When lanthanum copper oxysulfide (P4/nmm) is calculated with DFT-PBEsol, the lowest optical phonon at the zone centre (negative if imaginary) is 68.37 cm⁻¹, the mean electronic relative permittivity is 7.663 and the long-wavelength refractive index (mean over directions) is 2.768.

In the lab, unstrained Ba3NiNb2O9 (P-3m1) shows an ordered moment of 1.81 μB (for Ni, 2 K, neutron powder diffraction). We ran DFT-PBEsol on Ba3NiNb2O9 (P-3m1) (-1.5% uniaxial strain along [11-20]) and found that its largest spin moment on one atom is 1.557 μB, its energy relative to the unstrained cell is 2.211 meV/atom and its uniaxial stress, positive in tension is -3.404 GPa.